Computed values

compound, symmetry, functional, E_f [eV per atom], measured
Pt₄Cu₂InGa intermetallic, P4/mmm, r2SCAN, -0.4, -
silver aluminum sulfide, R3m, HSE06, -0.8, -
ReO3-type uranium trioxide, -, PBEsol, -3.0, "formation enthalpy = -1209 kJ/mol (298.15 K, evaluated calorimetric data)"
CuScGaTe4, P222, PBEsol, -0.3, -
C8H4N2Se2, P21/c, r²SCAN+D3(BJ), 0.1, -
Pt2Ni3Al5, P4/mmm, r2SCAN, -0.8, -
BeMg3TeS3, Amm2, PBEsol, -1.1, -
Cu₂Au₂In₃Sn intermetallic, Pmm2, PET-OMat-S (machine-learned potential), -0.1, -